{"formula": "alpha-Ga2O3", "sg": "R-3c", "xc": "r2SCAN", "bulk modulus [GPa]": 235, "lab value": "bulk modulus = 220 GPa (powder, synchrotron X-ray diffraction in a diamond-anvil cell)"}
{"formula": "tetragonal Ba8Ta7WO16N8", "sg": "No. 99", "xc": "r²SCANh", "net magnetic moment [μB per atom]": 0.00}
{"formula": "Ba3BiMg8(PO4)8", "sg": "P-1", "xc": "r²SCAN0", "remark": "the magnetic order is undecided", "largest atomic moment [μB]": 0.19, "magnetisation [T]": 0.02}
{"formula": "rhombohedral ScZr4Se8 (scandium zirconium selenide)", "sg": "No. 166", "case": "(0001)-oriented surface", "xc": "r2SCAN", "adsorption energy of H by r2SCAN [eV]": -0.17, "adsorption energy of N by r2SCAN [eV]": 0.17, "adsorption energy of H less that of N by r2SCAN [eV]": -0.339}
{"formula": "YMgPd", "sg": "P-62m", "xc": "r2SCAN", "density [g/cm³]": 5.61, "energy above competing phases [meV/atom]": -18, "cohesive energy [eV/atom]": 4.00, "states at Fermi level [per eV per atom]": 0.83}
{"formula": "rhombohedral MgWF6 (magnesium tungsten fluoride)", "sg": "No. 148", "xc": "r²SCAN+U", "remark": "the magnetic order is undecided", "largest atomic moment [μB]": 0.96, "magnetisation [T]": 0.22, "lead of parallel spins over the best other order [meV per magnetic atom]": 0.0}
{"formula": "wolframite-type magnesium molybdate", "case": "element: O", "xc": "r2SCAN", "energy of a vacancy of O in a face [eV]": 4.78}
{"formula": "orthorhombic PbTi2SnO6 (lead titanium tin oxide)", "sg": "No. 38", "xc": "HSE06", "calculated band gap [eV]": 2.48}
{"formula": "Ca2AgTaO6", "sg": "P21/m", "case": "Mn on Ta's site", "xc": "r²SCAN, against HSE06's band edges", "defect's donor level, below the conduction-band bottom [eV]": 0.95, "defect's acceptor level, above the valence-band top [eV]": 1.25, "defect's deepest level, from the nearer band edge [eV]": 0.73}
{"formula": "cubic Ta-Nb-Os compound Ta2NbOs", "sg": "No. 225", "xc": "r2SCAN", "volume [Å³ per atom]": 16.6}
{"formula": "cubic Fe-Co compound Fe5Co3", "sg": "No. 229", "case": "(110)-oriented surface", "xc": "r2SCAN", "adsorption energy of O by r2SCAN [eV]": -1.02, "adsorption energy of N by r2SCAN [eV]": -0.79, "adsorption energy of N less that of O by r2SCAN [eV]": 0.229}
{"formula": "tetragonal MgIn2Te4 (magnesium indium telluride)", "sg": "No. 82", "xc": "r²SCAN+rVV10", "calculated least direct gap [eV]": 1.70}
{"formula": "cubic La3AuCl3 (lanthanum gold chloride)", "sg": "No. 214", "xc": "r²SCAN+rVV10", "volume [Å³ per atom]": 30.7}
{"formula": "orthorhombic Ba-Cu-Zn compound BaCuZn2", "sg": "No. 63", "xc": "r2SCAN", "volume [Å³ per atom]": 22.7}
{"formula": "orthorhombic Ba-Cu-Al compound BaCu2Al3", "sg": "No. 63", "xc": "r²SCAN+rVV10", "formation energy [eV per atom]": -0.34}
{"formula": "Li2O", "sg": "Fm-3m", "case": "(110) surface", "xc": "band alignment in G0W0 (on r²SCAN's bands)", "ionisation energy by G0W0 [eV]": 6.93, "electron affinity by G0W0 [eV]": -1.27}
{"formula": "tetragonal AgIn4AlSe8 (silver indium aluminum selenide)", "sg": "No. 111", "xc": "r²SCAN+rVV10", "volume [Å³ per atom]": 27.7}
{"formula": "tetragonal Ba2BiF2 (barium bismuth fluoride)", "sg": "No. 139", "xc": "r2SCAN", "formation energy [eV per atom]": -2.94}
{"formula": "monoclinic CsBi4Se7 (cesium bismuth selenide)", "sg": "No. 12", "xc": "r2SCAN", "formation energy [eV per atom]": -0.58}
{"formula": "rhombohedral Hf5CN4", "sg": "No. 166", "case": "N self-interstitial (N_i)", "xc": "r2SCAN", "binding energy of one added N atom [eV]": -1.93, "volume that one added N atom takes up [Å³]": 13.8, "change of the cell's net moment with one N atom added [μB]": 0.00}
{"formula": "diamond-cubic germanium", "xc": "LDA", "net magnetic moment [μB per atom]": 0.00}
{"formula": "rhombohedral ZnSn(BO3)2", "sg": "No. 148", "xc": "HSE06", "calculated band gap [eV]": 5.17}
{"formula": "hexagonal V4SiC2", "sg": "No. 194", "xc": "r2SCAN", "net magnetic moment [μB per atom]": 0.00}
{"formula": "L12 Pt3In", "xc": "r²SCAN with the RPA's correction", "mean energy of a set of vacancies with the RPA's correction [eV]": 1.47}